Calculated properties

crystal, symmetry, system, experiment, functional, result
Pt2Y, Fd-3m, -, volume 18.34 Å³/atom (diffraction), DFT (PBE), volume 18.9 Å³ per atom
trigonal ordered Ge0.5Si0.5P, P3m1, external pressure of 1 GPa, -, rVV10, change in volume -3.107 %